Calculated properties

CsCrH3 (P63/mmc) by r2SCAN -> atomic volume 18.4 Å^3/atom
CaAl3Ge (I4mm) by r2SCAN -> atomic volume 20.4 Å^3/atom
Cu3Fe(PO4)4 (Pm) by r2SCAN+U -> atomic volume 12.4 Å^3/atom
NaZnPO4 (I-4) by r2SCAN -> atomic volume 13.7 Å^3/atom; vs observed: NaZnPO4 (P21/c): volume = 12.75 Å³/atom (diffraction)